With HISS, we obtain for RuPdZnGa (space group Pmmm, no. 47) a calculated band gap of 0.00 eV.
Calculations on Cs₂GeF₂Cl₄ (space group I4/mmm, no. 139) (at 3 GPa) with TASK yield a calculated band gap of 4.01 eV.
Calculations on Cs₂NaLiTeSe (space group I2₁2₁2₁, no. 24) with PBEsol yield a calculated band gap of 2.18 eV.
Calculations on Cd₄Se₃O (space group P4̄3m, no. 215) with PBEsol yield a calculated band gap of 0.00 eV.
Calculations on Cu₂SiO₃ (space group Cmc2₁, no. 36) with HSE06+D3(BJ) yield a calculated band gap of 2.87 eV.
With r²SCAN, we obtain for SrPb2SnTe4 (space group P2/m) (on the lattice of CaPb2SnTe4) a calculated band gap of 0.77 eV.
In experiments on unstrained MgTe (F-43m), the band gap is 3.6 eV. Calculations on zinc-blende MgTe (uniaxial strain ε = +1% along [110]) with AM05 yield a calculated band gap of 2.42 eV.
Calculations on La₂OTeS (space group Ima2, no. 46) with evGW0@r2SCAN yield a calculated band gap of 1.74 eV.
When GaAl2N3 (alloy, P63mc) is measured, the band gap is 4.87 eV (film, optical transmittance and reflectance). Calculations on GaAl2N3 (space group P3m1) with mBJ yield a calculated band gap of 4.03 eV.
Calculations on MoSi₂C₃ (space group I4̄m2, no. 119) with HSE06 yield a calculated band gap of 0.00 eV.
With HSE06+D3(BJ), we obtain for V₂Se₂BrCl (space group Pm, no. 6) a calculated band gap of 1.13 eV.
In the lab, TiO2 (TiO2(B)) shows a band gap of 3.0 eV (n-type). With DD-r2SCANH, we obtain for TiO2 (space group Ibam) a calculated band gap of 6.74 eV.